When Br5 Cs2 I1 Th1 in I4mm is calculated with PBEsol, the volume per atom is 40.0 Å³ per atom.
When Co2 Hf1 Si2 in I4/mmm (biaxially strained by -1% in the (110) plane) is calculated with PET-OMat-S (machine-learned potential), the volume per atom is 13.2 Å³ per atom.
When Cu4 Ti3 in I4/mmm is calculated with PET-OMat-S (machine-learned potential), the volume per atom is 14.0 Å³ per atom. When Cu4 Ti3 (I4/mmm) is measured, the volume is 13.86 Å³/atom (diffraction).
When AgMgSn in I4mm is calculated with BEEF-vdW, the volume per atom is 22.4 Å³ per atom.